At the HSE06 hybrid DFT level, BaVSe3 (P6_3/mmc) (FM) shows a calculated VBM–CBM gap of 0.00 eV. At the AM05 level, wurtzite CdS (P63mc) shows a G_VRH of 16.78 GPa, a Young's modulus E in the Hill approximation of 45.80 GPa, an elastic stiffness coefficient c11 of 81.43 GPa, an elastic stiffness coefficient c12 of 48.41 GPa and an elastic stiffness coefficient c13 of 40.60 GPa. Experiment gives CdS (P63mc) a shear modulus of 15 GPa (hexagonal, 293 K, polycrystal average from single-crystal data), a Young's modulus of 42 GPa (hexagonal, 293 K, polycrystal average from single-crystal data), a C11 of 84.3 GPa (wurtzite), a C12 of 52.12 GPa (quoted from Bolef et al.) and a C13 of 51 GPa. At the PW91 level, InGaO3 (R3c) shows an average electron effective mass of 0.19 m₀. At the RPBE level, ZrTa2MoSi8 (C222) shows a calculated VBM–CBM gap of 0.00 eV. At the vdW-DF2 level, Ba2ZrPbO6 (P4/mmm) shows a cell volume per atom of 16.8 Å³/atom. At the DFT (PBEsol) level, ScInGa2O6 (R3) (remark: without LO-TO splitting) shows an ω_max(Γ) of 642 cm-1. At the DFT (PBE) level, orthorhombic BiNbO4 shows a length of lattice vector a of 5.806 Å, a b-axis lattice constant of 11.81 Å, a c-axis length of 5.075 Å, a ρ of 6.984 g/cc and an average distance from each atom to its closest neighbor of 1.957 Å. When BiNbO4 (Pnna) is measured, a = 5.683, b = 11.717, c = 4.985 Å (diffraction, on the paper's own axes). When BiNbO4 (phase not stated) is measured, the density is 7.297 g/cm³ (from XRD lattice parameters). According to r²SCAN+rVV10, SrAl2TiO6 (P4/mmm) (lattice parameters set to SrAl2ZrO6 values) has a m_h* (harmonic average over directions) of 0.675 m₀.